First-principles data

Formula  Symmetry  System  Functional  Remark  Result  experiment
ZrO2  P4_2/nmc  +0.75% [001]/[110] shear strain  HSEsol  -  computed smallest direct gap 5.754 eV  ZrO2 (tetragonal, P42/nmc): smallest direct gap = 5.87 eV (film, nanostructure, 5 nm layers in Al2O3 nanolaminate, Al2O3 absorption subtracted, optical transmission and reflection)
ScSbRu2O6  C2/m  -  MACE-MPA-0 (machine-learned potential)  without LO-TO splitting  top optical phonon 829 cm⁻¹  -
NbAs  I41md  -1.5% uniaxial strain along [110]  HSEsol  -  computed band gap 0.00 eV  unstrained NbAs (I41md): band gap = 0 eV (a metal, no gap)
ZnGa3  Cmmm  -  RPA@r2SCAN  doubtful: it includes the strain energy of another functional's geometry  energy of formation 0.08 eV per atom  -
CdZn3O4  P-4m2  -1.5% (001) biaxial strain  HSE06 hybrid DFT  -  reflectance at 589 nm 13.45 %; refractive index at 589 nm 2.092; extinction coefficient at 589 nm 0.327; refractive index at 193 nm 1.868; extinction coefficient at 193 nm 0.354  -
hexagonal CsVCl3  P63/mmc  -  DFT-LDA  doubtful: it includes the strain energy of another functional's geometry  energy of formation -1.65 eV per atom  -
BaCoC2O6  R-3m  no spin  r2SCAN meta-GGA  -  volume 11.7 Å³ per atom  -
NaLi2CrF6  R-3  -  HSE06 hybrid DFT  -  computed band gap 6.00 eV  -
TaPt6Pb  P4/mmm  -  PET-MAD-S 1.6 (machine-learned potential)  -  bulk modulus 177 GPa  -
NbTi2O6  P42/mnm  -  HSE06 hybrid DFT  -  computed band gap 0.00 eV  -
Ca2Pt2Li  Immm  -  DFT (PBEsol)  -  lowest optical phonon at the zone centre (negative if imaginary) 88.67 cm⁻¹  -
Ag2In4BiSbSe4  C222  -  PET-MAD-S 1.6+D3(BJ) (machine-learned potential)  -  lowest optical phonon at the zone centre (negative if imaginary) 20.85 cm⁻¹  -